DFT results

PBE0@PBE run on HgKRbO2 (I4mm), uniaxial strain ∥ [001]: -2.4% finished: calculated bandgap = 4.4 eV
HSE06@PBE run on NaMg4LaSb4 (P2/m) finished: calculated Eg^dir = 0.934 eV
MACE-MPA-0 (machine-learned potential) run on LiC (Immm), +4.5% biaxial strain in the (001) plane, other dimensions held finished: frequency of the lowest Γ-point optical mode (negative values denote imaginary frequencies) = 228.9 1/cm
PBE+D3(BJ) run on GaIn3Se4 (Cm) finished: formation enthalpy = -0.5 eV atom⁻¹
GGA-PBEsol run on Bi3Sr5 (P6_3/mcm), uniaxial strain ∥ [11-20]: -0.75% finished: a-axis lattice constant = 9.634 angstrom, unit cell dimension c = 7.425 angstrom, D_calc = 5.954 g/cc, mean NN distance = 3.346 angstrom, shortest bond length from Sr to its first coordination sphere = 3.295 angstrom, distance from Sr to its farthest first-shell neighbor = 4.104 angstrom; vs measured: unstrained Bi3Sr5 (Mn5Si3 type, P63/mcm): a = 9.63, c = 7.63 Å (X-ray diffraction), density 5.77 g/cm³ (X-ray diffraction)
PET-OMat-S (machine-learned potential) run on SnGeSe2 (R-3m), (11-20) plane strained biaxially by -1.5% finished: V/N = 25 Å3/atom
PBEsol+U run on SnMnLa2O6 (Fm-3m), at a pressure of 10 GPa finished: electronic DOS in a window of about ±0.2 eV centered on the Fermi energy = 0.165 states/eV per atom, DOS spin polarization near EF = 44.32 %, largest atomic spin magnetic moment = 3.863 Bohr magnetons
GGA-PBE run on 8H-ZnS, uniaxial strain ∥ [0001]: +0.75% finished: V/N = 20 Å3/atom; vs measured: unstrained ZnS (8-layer polytype, P63mc): volume 19.71 Å³/atom (diffraction)
GFN1-xTB (tight binding) run on In2GaAl3P6 (P-4m2), -3% biaxial strain in the (110) plane finished: V/N = 22 Å3/atom
PET-OMat-S (machine-learned potential) run on HgCo2Ti (Fm-3m) (remark: without LO-TO splitting) finished: highest Γ-point phonon frequency = 205 1/cm
rSCAN run on HfGeO4 (P-4m2) finished: electron band mass = 0.27 m₀
GGA-PBE run on NbRuBa2O6 (P4/mmm), (001) in-plane biaxial strain of +3%, no out-of-plane cell relaxation finished: mean NN distance = 2.210 angstrom, shortest bond length from O to its first coordination sphere = 1.961 angstrom, distance from O to its farthest first-shell neighbor = 2.112 angstrom
GGA-PBEsol run on BiPbMnBa (Imm2), uniaxial strain ∥ [001]: +2.4% finished: net magnetic moment μ = 0.0 Bohr magnetons per atom
GGA-PBEsol run on rhombohedral AlBiO3, (0001) plane strained biaxially by +1% finished: a-axis lattice constant = 5.413 angstrom, unit cell dimension c = 13.17 angstrom, D_calc = 8.463 g/cc, mean NN distance = 1.986 angstrom, shortest bond length from O to its first coordination sphere = 1.894 angstrom, distance from O to its farthest first-shell neighbor = 1.972 angstrom; vs measured: unstrained AlBiO3 (R3c): a = 5.375, c = 13.391 Å (powder); unstrained AlBiO3 (perovskite, R3c): density 8.201 g/cm³ (from unit-cell volume)
PBE+U run on MnCrCaO4 (Pmn2_1) finished: formation enthalpy = -2.6 eV atom⁻¹
DFT-LDA run on β-Si3N4 (P63/m), started as P63 finished: total energy with respect to the P63/m structure = 0.00 meV per atom
GGA-PBEsol run on AlCuLa4O8 (C2/m), (010) in-plane biaxial strain of +2.4%, no out-of-plane cell relaxation finished: mean NN distance = 2.112 angstrom, shortest bond length from Al to its first coordination sphere = 1.849 angstrom, distance from Al to its farthest first-shell neighbor = 1.849 angstrom
HSE06@PBE run on Zn2CdMgS4 (P3m1), (0001) plane strained biaxially by -0.5% finished: calculated Eg^dir = 2.892 eV
GGA-PBEsol run on VNbTi2O8 (Pmmm) finished: a-axis lattice constant = 2.945 angstrom, lattice parameter b = 6.533 angstrom, unit cell dimension c = 6.599 angstrom, D_calc = 4.807 g/cc, mean NN distance = 1.961 angstrom
GGA-PBE run on NbTlCGe (R3m) finished: electronic DOS in a window of about ±0.2 eV centered on the Fermi energy = 0.410 states/eV per atom, Fermi-surface average of vF = 5.739 10⁵ m/s
r2SCAN+D3(BJ) run on MoWS2Se2 (P-3m1) finished: orientationally averaged effective hole mass (harmonic average) = 1.104 m₀
WC run on AgNb (Cmmm), in the MoAg lattice finished: electronic DOS in a window of about ±0.2 eV centered on the Fermi energy = 0.781 states/eV per atom, Fermi-surface average of vF = 6.022 10⁵ m/s
GFN1-xTB (tight binding) run on δ-TiN, (110) plane strained biaxially by -0.75% finished: strain-induced change in total energy = 0.870 meV per atom, average of the two in-plane principal stresses (tension taken as positive) = -2.917 GPa
GFN1-xTB (tight binding) run on B1 PbSe, (001) plane strained biaxially by +1% finished: strain-induced change in total energy = 4.587 meV per atom, average of the two in-plane principal stresses (tension taken as positive) = 2.740 GPa